Calculated properties

Calculations on CsBiMo2O8 (P-3m1) with r²SCAN yield a volume of 22.0 Å³/atom.
With GGA-PBE, we obtain for MgO3Zn2 (I-4m2) a calculated largest eigenvalue gap in the neighborhood of the Fermi level of 1.483 eV and a calculated highest occupied to lowest unoccupied eigenvalue gap of 1.483 eV. When MgO3Zn2 (alloy, P63mc) is measured, the band gap is 3.99 eV (film, optical transmission).
With GGA-PBE, we obtain for YInSc4AlN7 (Imm2) a calculated E_gap of 0.69 eV.
With HSE06@PBE, we obtain for the (110) surface of SnGeSe2 (Cmc21) (12.5 Å film) a VBM depth below vacuum of 5.00 eV.
Calculations on the (0001) surface of K3P (P63/mmc) (20.3 Å film) with GGA-PBE yield a surface energy σ of 0.21 J/m².
With DFT-LDA, we obtain for Mn_Ag in Ag (1 in 27) a unit-cell edge length a of 3.998 angstrom, an avg. dopant–NN distance (12 neighbors) of 2.808 angstrom and a change in average atomic volume of -0.467 %.
With GGA-PBEsol, we obtain for Ca2MnO8Ti2 (C2/m) a density ρ of 3.883 g/cm³, an average nearest-neighbor distance of 1.954 angstrom, a unit-cell edge length a of 11.03 angstrom, a unit-cell parameter b of 6.027 angstrom, a lattice constant c of 4.921 angstrom and a conventional unit cell angle β of 110.2 degrees.
With GGA-PBE, we obtain for the (010) surface of Cd5HgS6 (Cm) (18.9 Å film) a surface energy σ of 0.34 J/m².
Calculations on ordered HfSe1.2Te0.8 (P3m1) with r2SCAN+rVV10 yield an average DOS within approximately ±0.4 eV of the Fermi level of 0.166 states/eV per atom.
Calculations on SnGeO4 (C2) with GGA-PBE yield a ΔHf of -1.43 eV atom⁻¹.
With rigid-ion Morse (force field), we obtain for Co2O6SnTi (R3) a K0 of 148 GPa.
With GGA-PBEsol, we obtain for a thin (111)-oriented layer of CoSi2 (about 9 Å thick, with Ti for the outermost Si) a calculated E_gap of 0.00 eV.